Calculations on orthorhombic nickel palladium germanide Ni5PdGe3 in Amm2, No. 38 with PBEsol yield a formation energy of -0.3 eV per atom.

With PBEsol+DMFT, we obtain for tetragonal V-W-Sn compound VWSn in I4/mmm, No. 139 a largest long-lived d-shell local moment in the paramagnetic state of 0.373 Bohr magnetons, a largest equal-time local magnetic moment of any d shell of 1.883 Bohr magnetons and an effective mass enhancement of 1.277.

Calculations on Ge substituting for P (next to 3 Al and 1 In) in InAl5N3P3 in P3m1 (1 in 12) with r2SCAN (remark: doubtful) yield a substitution energy E_sub of 1.9 eV.

Calculations on a (001)-oriented monoclinic lead ruthenium bismuth oxide Pb2RuBiO6 surface in P21/c, No. 14 (8.3 Å slab) with LDA (remark: not the ground state; doubtful: it includes the strain energy of another functional's geometry) yield a surface energy of 0.9 J m⁻².

Calculations on a (100)-oriented monoclinic strontium chromium oxide Sr3Cr2O8 surface in C2, No. 5 (4.3 Å slab) with PBEsol yield a magnetization M of 0.2 Bohr magnetons per atom.

Calculations on Heusler TiPd2Al in Fm-3m with HSE06 (remark: doubtful: it includes the strain energy of another functional's geometry) yield a formation energy of -0.9 eV per atom.

Experiment gives Ag3AsO4 (P-43n) a band gap of 1.55 eV (powder, diffuse reflectance). Calculations on triclinic silver arsenate (Ag3AsO4) in P-1, No. 2 with HISS yield a calculated largest Eg near the Fermi energy of 2.318 eV and a calculated gap between the highest occupied and lowest unoccupied levels of 2.318 eV.

With HSE06, we obtain for a two-dimensional (2D) nanosheet of vanadyl phosphate (VPO5) an E_vac − E_CBM of 5.5 eV.

Calculations on SnGe3 in R3m with PBEsol yield a density of states N(E) averaged over approximately EF ± 0.4 eV of 0.092 states/eV per atom.

With r2SCAN, we obtain for a (110)-oriented tetragonal Ti-Au-Zn compound TiAu3Zn2 surface in P4/mmm, No. 123 (6.5 Å slab) a mean nearest-neighbour (NN) spacing of 2.706 Å, a height difference between the highest and lowest nuclei in the film of 4.613 Å and a shortest nearest-neighbor distance of 2.657 Å.

With PBEsol, we obtain for a neutral Zn vacancy (5-fold site) in Y2Zn5Si in P21/m (32-atom cell, from the pure elements) a ΔEf of 1.5 eV.

Calculations on a neutral Pd vacancy defect (Vac_{Pd}) (site 3 of 5) in tetragonal palladium tin antimonide Pd14SnSb in P4/mmm, No. 123 (32-atom simulation cell, with respect to the elemental phases) with SOGGA11 yield a ΔEf of 0.4 eV.

With MS-B86bl, we obtain for a (010)-oriented orthorhombic Ti2CrCN2 surface in Immm, No. 71 (8.3 Å slab) a density of states N(E) averaged over approximately EF ± 0.2 eV of 0.288 states/eV per atom, a spin polarization near the Fermi level of 19.50 % and a max. atomic spin moment ms of 2.793 Bohr magnetons.

With PBEsol, we obtain for neutral antisite Ti on the Al sublattice (Ti_{Al}) in hexagonal titanium molybdenum aluminum carbide Ti2MoAlC2 in P63mc, No. 186 (48-atom simulation cell, with respect to the elemental phases) a ΔEf of 1.0 eV.

With PBEsol, we obtain for a neutral Zn vacancy defect (Vac_{Zn}) (site 1 of 2) in rhombohedral magnesium cadmium zinc sulfide Mg3CdZn2S6 in R3m, No. 160 (48 atoms per supercell) (remark: doubtful: the moment doesn't fit the electron count, so bands are partly filled on this k-mesh) a net spin magnetisation per cell of 1.895 Bohr magnetons and a max. atomic spin moment ms of 0.355 Bohr magnetons.

Calculations on a Te substitutional on Cu (Te_{Cu}) in infinite-layer SrCuO2 (1 of 8 replaced) with PBEsol yield a substitution energy E_sub of 0.0 eV.